Calculated properties

| Compound | Symmetry | System | Functional | Mean atomic volume [Å³/atom] | experimental value |
|---|---|---|---|---|---|
| HfZrTi<sub>2</sub>O<sub>8</sub> | C222, No. 21 | -0.75% biaxial strain in the (001) plane | PET-OMat-S (machine-learned potential) | 13.0 | - |
| Cu<sub>3</sub>Au<sub>5</sub> | I4/mmm, No. 139 | -2.4% uniaxial strain along [110] | MACE-MPA-0 (machine-learned potential) | 16.0 | - |
| NbAsP | Cm | - | GGA-PBEsol | 16.7 | - |
| tetragonal NbHfPb₂O₆ | P4/mmm | - | MACE-MPA-0 (machine-learned potential) | 14.2 | - |
| Zr<sub>3</sub>Si<sub>5</sub>C<sub>8</sub> | P-4, No. 81 | - | MS2 | 12.4 | - |
| HoV<sub>4</sub>B | P6/mmm, No. 191 | - | GGA-PBE | 15.0 | - |
| AuIn | P-3m1, No. 164 | - | GGA-PBE | 24.4 | - |
| PHF<sub>2</sub> | P2<sub>1</sub>2<sub>1</sub>2<sub>1</sub>, No. 19 | at 6 GPa | r2SCAN+D3(BJ) | 9.7 | - |
| In<sub>3</sub>AlN<sub>4</sub> | R3m, No. 160 | - | GGA-PBEsol | 14.2 | - |
| TiNbN<sub>2</sub> | P4/mmm, No. 123 | - | PET-MAD-S 1.6 (machine-learned potential) | 10.2 | - |
| Ti<sub>2</sub>C | R-3m, No. 166 | -0.5% biaxial strain in the (10-10) plane | GGA-PBEsol | 12.7 | - |
| NiPd<sub>3</sub>Ge<sub>4</sub> | Pm, No. 6 | -1.2% biaxial strain in the (001) plane | GGA-PBEsol | 15.0 | - |
| CdMgS2 | P3m1 | - | PET-OMat-S (machine-learned potential) | 24.6 | - |
| Mn2AsP2 | P63/mmc | +1.5% biaxial strain in the (11-20) plane | rev-vdW-DF2 | 13.2 | - |
| orthorhombic tridymite (SiO<sub>2</sub>) | C222<sub>1</sub>, No. 20 | - | PET-OMAD-S (machine-learned potential) | 15.3 | volume = 15.08 Å³/atom (diffraction) |
| IrNiSi2 | Pmn21 | - | GGA-PBEsol | 13.1 | - |
| Ti<sub>3</sub>MoSi<sub>8</sub> | C222, No. 21 | +0.5% biaxial strain in the (001) plane | CHGNet 0.3.0 (machine-learned potential) | 14.1 | - |
| Sn<sub>2</sub>SiGeO<sub>8</sub> | Cmmm, No. 65 | - | rigid-ion Morse (force field) | 10.4 | - |
| MgZnNI | R3m, No. 160 | - | r²SCAN | 17.1 | - |
| MnIrGe | Pnma, No. 62 | - | GGA-PBE | 15.1 | - |
| Ga<sub>3</sub>P<sub>2</sub>Sb | I-4m2, No. 119 | -1.5% biaxial strain in the (110) plane | GGA-PBEsol | 22.3 | - |
| TiCrP | P-62m, No. 189 | - | GGA-PBEsol | 12.4 | volume = 12.96 Å³/atom (diffraction) |
| ZrMoN2 | P-6m2 | - | MACE-MPA-0 (machine-learned potential) | 11.5 | - |
| CdZn<sub>3</sub>O<sub>4</sub> | Pm, No. 6 | - | GGA-PBE | 13.4 | - |
| SnSi<sub>5</sub> | P3m1, No. 156 | +1.2% biaxial strain in the (0001) plane | GFN1-xTB (tight binding) | 23.8 | - |
| NaLiO | P63/mmc | - | optB88-vdW | 10.8 | - |
| Ba<sub>2</sub>ZrTiO<sub>6</sub> | Fm-3m, No. 225 | -2.4% uniaxial strain along [001] | GGA-PBEsol | 13.4 | - |
| B1 ZnO | - | - | PBE+D3(BJ) | 10.0 | ZnO (P63mc): volume = 11.90 Å³/atom (293 K, diffraction) |
| SnSi<sub>2</sub> | P6/mmm, No. 191 | - | PET-OMAD-S (machine-learned potential) | 19.4 | - |
| Cs2YAsSe | P-6m2 | +1.6% uniaxial strain along [11-20] | GGA-PBEsol | 42.6 | - |
| CoCuSi<sub>4</sub> | R-3m, No. 166 | +1.5% biaxial strain in the (0001) plane | BLYP | 15.0 | - |
| CrCl<sub>2</sub> | Pnn2, No. 34 | -2.4% biaxial strain in the (001) plane | GGA-PBEsol | 20.7 | unstrained CrCl2 (Pnnm): volume = 23.00 Å³/atom (diffraction) |